{"formula": "cobalt rhodium arsenide (CoRhAs)", "sg": "P-62m", "case": "P = 4 GPa", "xc": "GGA-PBEsol", "volume per atom [Å³/atom]": 13.1, "lab value": "CoRhAs (Pnma) at ambient pressure: volume 12.99 Å³/atom (diffraction)"}
{"formula": "ThAl intermetallic", "sg": "Cmcm", "case": "under uniaxial strain of +3.6% in the [100] direction", "xc": "AM05", "volume per atom [Å³/atom]": 26.2}
{"formula": "zinc metal (Zn)", "sg": "P6/mmm", "xc": "DFT-LDA", "volume per atom [Å³/atom]": 13.8, "lab value": "Zn (P63/mmc): volume 15.21 Å³/atom (diffraction)"}
{"formula": "Sc2GaAlO6", "sg": "R3", "xc": "MACE-MPA-0+D3(BJ) (machine-learned potential)", "volume per atom [Å³/atom]": 10.4}
{"formula": "GaBPAs", "sg": "R3m", "xc": "r²SCAN", "volume per atom [Å³/atom]": 17.0}
{"formula": "NbRuCoAl intermetallic", "sg": "P4mm", "case": "under uniaxial strain of +1% in the [001] direction", "xc": "SevenNet-0 (machine-learned potential)", "remark": "doubtful: it relaxed to a cell whose proportions differ from the given one's by over 8%", "volume per atom [Å³/atom]": 13.9}
{"formula": "In3AlGa2P3As3", "sg": "P31c", "xc": "GGA-PBE", "volume per atom [Å³/atom]": 25.0}
{"formula": "GaAlAs2", "sg": "P3m1", "xc": "GGA-PBEsol", "volume per atom [Å³/atom]": 22.7}
{"formula": "lanthanum nickel oxide (La2NiO4)", "sg": "Cmce", "xc": "GGA-PBE", "remark": "not the ground state", "volume per atom [Å³/atom]": 13.7, "lab value": "volume 13.47 Å³/atom (diffraction)"}
{"formula": "Sn4Si4C5Ge3", "sg": "Pm", "case": "-1.5% (100) biaxial strain", "xc": "PET-OMat-S (machine-learned potential)", "volume per atom [Å³/atom]": 17.0}
{"formula": "Ge3S2Se", "sg": "I4/mmm", "xc": "DFT-LDA", "volume per atom [Å³/atom]": 19.4}
{"formula": "zinc-blende CuCl", "sg": "F-43m", "case": "+0.75% biaxial strain in the (110) plane", "xc": "GGA-PBEsol", "volume per atom [Å³/atom]": 19.0, "lab value": "unstrained CuCl (F-43m): volume 19.90 Å³/atom (diffraction)"}
{"formula": "HfSnO4", "sg": "Cmmm", "case": "+2% biaxial strain in the (001) plane", "xc": "GGA-PBEsol", "volume per atom [Å³/atom]": 12.8}
{"formula": "Y4Al4Ge3Si", "sg": "Amm2", "xc": "GGA-PBEsol", "volume per atom [Å³/atom]": 19.7}
{"formula": "SnSi7C8", "sg": "Pm", "xc": "r²SCAN", "volume per atom [Å³/atom]": 11.0}
{"formula": "cobalt nickel silicide (Co3NiSi8)", "sg": "Pmmm", "case": "under uniaxial strain of +1.5% in the [100] direction", "xc": "GFN1-xTB (tight binding)", "volume per atom [Å³/atom]": 14.0}
{"formula": "Cd2SeTe", "sg": "P3m1", "case": "-1.5% (0001) biaxial strain", "xc": "PET-OMat-S (machine-learned potential)", "volume per atom [Å³/atom]": 32.5}
{"formula": "cadmium zinc telluride (CdZnTe2)", "sg": "P-4m2", "xc": "CHGNet 0.3.0 (machine-learned potential)", "volume per atom [Å³/atom]": 32.8}
{"formula": "columbium (Nb)", "sg": "Im-3m", "xc": "GGA-PBE", "volume per atom [Å³/atom]": 18.1, "lab value": "volume 18.56 Å³/atom (diffraction)"}
{"formula": "WMoIrCoCu4", "sg": "Amm2", "case": "+1% (001) biaxial strain", "xc": "GGA-PBEsol", "volume per atom [Å³/atom]": 12.8}
{"formula": "scandium aluminum nitride (ScAl3N4)", "sg": "P-43m", "xc": "GGA-PBEsol", "volume per atom [Å³/atom]": 11.4}
{"formula": "RbCeOSe", "sg": "Pmm2", "case": "+2.4% biaxial strain in the (001) plane", "xc": "GGA-PBEsol", "volume per atom [Å³/atom]": 30.8}
{"formula": "AlBSb2", "sg": "R3m", "case": "+0.75% (0001) biaxial strain", "xc": "PET-MAD-S 1.6 (machine-learned potential)", "volume per atom [Å³/atom]": 23.9}
{"formula": "diniobium pentoxide (Nb2O5)", "sg": "Pmmn", "xc": "r²SCAN", "volume per atom [Å³/atom]": 14.0, "lab value": "Nb2O5 (C2/c): volume 11.91 Å³/atom (diffraction)"}
{"formula": "LiAg3 intermetallic", "sg": "Cmmm", "xc": "revPBE", "remark": "doubtful: it relaxed to a cell whose proportions differ from the given one's by over 8%", "volume per atom [Å³/atom]": 18.0}
{"formula": "mercury magnesium selenide (HgMgSe2)", "sg": "P3m1", "xc": "r²SCAN", "volume per atom [Å³/atom]": 27.9}
{"formula": "TlAlBi2 intermetallic", "sg": "P4/mmm", "xc": "PET-MAD-S 1.6 (machine-learned potential)", "volume per atom [Å³/atom]": 28.5}
{"formula": "Co2Pd2Fe intermetallic", "sg": "R3m", "xc": "EAM (force field)", "volume per atom [Å³/atom]": 12.9}
{"formula": "zirconium orthogermanate (ZrGeO4)", "sg": "I41/a", "xc": "PET-OMat-S (machine-learned potential)", "volume per atom [Å³/atom]": 10.8, "lab value": "volume 10.41 Å³/atom (diffraction)"}
{"formula": "PtNiAl3", "sg": "P3m1", "xc": "SevenNet-0 (machine-learned potential)", "volume per atom [Å³/atom]": 15.1}
{"formula": "tantalum chromium molybdenum phosphide (Ta2CrMoP4)", "sg": "P3m1", "xc": "PET-OMat-S (machine-learned potential)", "volume per atom [Å³/atom]": 14.7}
{"formula": "B1 scandium(III) nitride", "xc": "WC", "volume per atom [Å³/atom]": 11.2, "lab value": "volume 10.94 Å³/atom (diffraction)"}